r2SCANh gives defect chalcopyrite ZnGa2S4 (I-4) a volume per atom of 20.9 Å³/atom.
r2SCAN predicts that NaFe4ScO8 (R3m) has a volume per atom of 11.3 Å³/atom.
When CrS (P63/mmc) is measured, the volume is 14.81 Å³/atom (diffraction). PBE predicts that CrS (Pbcm) has a volume per atom of 15.2 Å³/atom.
r2SCAN+rVV10 predicts that Sr2AsI2 (C2/m) has a volume per atom of 36.9 Å³/atom.
r2SCAN predicts that TcHfP (P-62m) has a volume per atom of 15.1 Å³/atom.
In experiments on SrP (P-62m), the volume is 28.14 Å³/atom (diffraction). r2SCAN+rVV10 predicts that SrP (P-62m) has a volume per atom of 28.1 Å³/atom.
PBE gives Mn2OS (P-4m2) a volume per atom of 15.6 Å³/atom.
r2SCAN predicts that HgRhMn2 (I4/mmm) has a volume per atom of 15.8 Å³/atom.